Calculated properties

PbAlOsO<sub>6</sub> (space group #149) by r²SCAN -> magnetic moment per atom 0.00 Bohr magnetons per atom
NaCePd<sub>2</sub>In<sub>4</sub> (space group #38) by r²SCAN -> magnetic moment per atom 0.14 Bohr magnetons per atom
Rh<sub>3</sub>Sn (space group #139) by r²SCAN -> magnetic moment per atom 0.22 Bohr magnetons per atom
Tl3MnSc3S8 (space group R-3m) by r²SCAN -> magnetic moment per atom 0.00 Bohr magnetons per atom
NiPtZn (space group #12) by r²SCAN -> magnetic moment per atom 0.21 Bohr magnetons per atom
lithium cobalt(II) phosphate (LiCoPO<sub>4</sub>) (space group #62) by r2SCAN+U -> magnetic moment per atom 0.00 Bohr magnetons per atom; vs lab value: saturation moment per atom 0.5143 μB (olivine, orthorhombic, along b, pulsed-field magnetization)
CaGdGa<sub>3</sub>O<sub>7</sub> (space group #35) by r²SCAN -> magnetic moment per atom 0.00 Bohr magnetons per atom
Bi<sub>4</sub>Mn<sub>6</sub>O<sub>19</sub> (space group #197) by r2SCAN+U -> magnetic moment per atom 0.55 Bohr magnetons per atom